Simulation summary

HSEsol run on YCr2AlO6 in R3, R3 order with 12% unlike pairs (remark: not the ground state) finished: magnetic moment per atom = 0.6 μB per atom
DFT (PBEsol) run on CoPd in Pmma, +1.5% biaxial strain in the (001) plane finished: magnetic moment per atom = 1.1 μB per atom; vs experimental value: unstrained CoPd (alloy, Fm-3m): saturation moment per atom = 1.165 μB (magnetic induction)